DFT results

[PBE] Cd7S2Se5 (R3m, No. 160): theoretical band-gap energy = 0.5 eV
[LDA] SbSeBr (Pnma, No. 62), constrained to the SbSBr lattice: theoretical lowest direct band-gap energy E_dir = 1.362 eV
[HSE06@PBE] Ba2ZnS3 (Pnma, No. 62), -1.5% (001) biaxial strain: theoretical lowest direct band-gap energy E_dir = 2.998 eV; vs experimental value: unstrained Ba2ZnS3 (Pnma): band gap = 3.18 eV (powder, optical absorption spectrum)
[GFN1-xTB (tight binding)] Ga5BP6 (Cm, No. 8): lowest ω_opt(Γ) (< 0 if imaginary) = 76.68 1/cm
[PBE+U] Gd4NiGa6Si6 (Im-3m): formation enthalpy = -0.4 eV per atom
[PET-OMat-S (machine-learned potential)] AgCuAu2Sn2 (Cmcm, No. 63), +2.4% (001) biaxial strain: E(ε) − E(0) = 7.252 meV/atom, mean in-plane normal stress in the tension-positive convention = 2.321 GPa
[PBE] In2AlP2As (P3m1, No. 156), +3% (0001) biaxial strain: E(ε) − E(0) = 18.21 meV/atom, mean in-plane normal stress in the tension-positive convention = 3.656 GPa
[PBE] MnCoPdNi (Pmmm, No. 47): volumetric mass density = 9.117 g/cm³, mean nearest-neighbour distance = 2.614 Å, lattice constant a = 3.683 Å, b-axis lattice constant = 3.711 Å, cell length c = 3.718 Å, average nearest-neighbor distance at the 12-coordinate Mn site = 2.619 Å
[CHGNet 0.3.0 (machine-learned potential)] AuSb2 (Fm-3m, No. 225): mean atomic volume = 26 A^3/atom; vs experimental value: volume = 24.57 Å³/atom (diffraction)
[rev-vdW-DF2] WSSe (P3m1), on the lattice of GeSSe: C13 = 6.28 GPa, C33 = 27.54 GPa, C44 = 17.02 GPa
[PBEsol] ZnIn2SiO6 (R-3, No. 148): electron band mass = 0.22 m_e
[SevenNet-l3i5 (machine-learned potential)] Mg2SnSiN4 (I-4, No. 82), -2% (001) biaxial strain: mean atomic volume = 12 A^3/atom
[LDA] FeCuO4 (Amm2, No. 38): magnetic moment = 0.1 Bohr magnetons per atom
[r2SCAN] Cd5ZnS6 (Cm): formation enthalpy = -0.8 eV per atom
[PBE] Ti2NbCP2 (P3m1, No. 156): electronic DOS in a window of about ±0.2 eV centered on the Fermi energy = 0.593 states/eV per atom
[PBE+U] TbGd4Tl3 (I4/mcm): formation enthalpy = -0.3 eV per atom
[PBEsol] Cd3MgSe3Te (P3m1), +1% uniaxial strain along [11-20]: mean atomic volume = 29 A^3/atom
[r2SCAN] HfSF2 (P4/mmm, No. 123): C33 = 349.7 GPa, C44 = 26.36 GPa, VRH Poisson's ratio = 0.297, longitudinal sound speed in the polycrystalline material = 5.804 km s⁻¹, polycrystalline shear wave velocity = 3.121 km s⁻¹, θD from elastic constants = 378.1 K
[PBEsol+D3(BJ)] 4H-SiC (P63mc), +2.4% biaxial strain in the (0001) plane: direction-averaged optical dielectric constant = 7.350; vs experimental value: unstrained SiC (4-layer polytype, P63mc): electronic permittivity = 6.78 (along c, fit to measured refractive indices)
[PBE] β-NiZn (Pm-3m, No. 221): mean atomic volume = 12 A^3/atom; vs experimental value: volume = 12.30 Å³/atom (diffraction)
[CHGNet 0.3.0 (machine-learned potential)] spinel GeNi2O4: mean atomic volume = 10 A^3/atom
[PBEsol] Ga3AlN4 (P-43m, No. 215): theoretical lowest direct band-gap energy E_dir = 2.316 eV; vs experimental value: Ga3AlN4 (alloy, P63mc): band gap = 3.95 eV (film, 106 nm, 300 K, spectroscopic ellipsometry)
[PBE] 2H-CaGe2, +3% (0001) biaxial strain: mean atomic volume = 25 A^3/atom
[PET-OMat-S (machine-learned potential)] Ba2TiSnO6 (Pmm2, No. 25), +1% (010) biaxial strain: mean atomic volume = 14 A^3/atom